DFT results

Compound	Symmetry	Case	Functional	Result	measured
InGaAlP3(010) slab	Cm	film thickness 6.0 Å	GGA-PBE	ionisation energy 5.46 eV	-
zinc silicon nitride (ZnSiN2)	P3m1	(11-20) facet, film thickness 7.7 Å	HSE06@PBE	calculated minimum direct energy gap 2.425 eV	-
zinc(II) chloride (ZnCl2)	R-3m	two-dimensional structure, layer count 2	HSE06@PBE	calculated electronic band gap 5.83 eV	-
ZrTa2Ga9	C2/m	-	WC	electronic DOS in a window of about ±0.4 eV centered on the Fermi energy 0.218 states/eV per atom	-
Al2NP(11-20) slab	P3m1	film thickness 8.6 Å	GGA-PBEsol	E_surf 0.40 J m⁻²	-
3R-WS2	R3m	sheet, 4 layers	PBE+D3(BJ)	nearest-neighbor distance averaged over all atoms 2.408 Å; vertical distance between the top and bottom atoms 21.34 Å; average interlayer distance d 6.061 Å	-
gallium monophosphide (GaP)	P3m1	substitutional lead on the gallium site, substituted fraction x = 1/18	LDA	calculated largest gap near E_F 0.427 eV; calculated highest occupied to lowest unoccupied eigenvalue gap 0.000 eV	undoped GaP (phase not stated): band gap 2.26 eV (indirect, approximate)
wurtzite CdTe	P63mc	(11-20) surface, 11.7 Å film	revPBE+D3(BJ)	calculated minimum direct energy gap 1.544 eV	CdTe (P63mc): band gap 1.47 eV (film, UV-Vis absorption)